* La₂NiO₄ in Fmmm, #69: GGA-PBE largest spin moment on one atom 1.265 μB; vs lab value: La2NiO4 (P42/ncm): ordered moment = 1.7 μB (for Ni, roughly)
* Hg2SSe in P3m1, +1% uniaxial strain along [0001]: vdW-DF volume 30.7 Å³/atom
* Lu₂GaYO₆ in P6̄m2, #187: MACE-MPA-0+D3(BJ) (machine-learned potential) lowest optical phonon at the zone centre (negative if imaginary) -89.99 cm⁻¹
* Ca₃ZnS₄ in Pm3̄m, #221: SevenNet-0 (machine-learned potential) bulk modulus 64 GPa
* CdZnSiO₄ in Imma, #74: MACE-MPA-0 (machine-learned potential) (remark: without LO-TO splitting) highest zone-center phonon frequency 677 cm-1
* MgSn₂O₃, atomically thin sheet: DFT-LDA electron affinity 2.88 eV
* rock-salt hafnium mononitride, +2.25% biaxial strain in the (001) plane, other dimensions held: GGA-PBE (remark: without LO-TO splitting) highest zone-center phonon frequency 476 cm-1
* Mg₄GeSiO₈ in F4̄3m, #216: GGA-PBEsol (remark: without LO-TO splitting) highest zone-center phonon frequency 780 cm-1
* K₂TlInO₂Se₂ in Pmm2, #25: GGA-PBEsol density of states within about 0.4 eV of the Fermi level 0.205 states/eV per atom
* CoAg₂Cu in Ama2, #40: GGA-PBEsol longest distance from Cu to its first shell of neighbours 2.998 Å
* Fe₂Pt₃PdNi₂ in Pmm2, #25, on the lattice of Fe2Co3PdNi2: GGA-PBE (remark: doubtful) density of states within about 0.2 eV of the Fermi level 0.953 states/eV per atom
* Ge₈S₃Se₅ in C2/m, #12: GGA-PBE volume 21.6 Å³/atom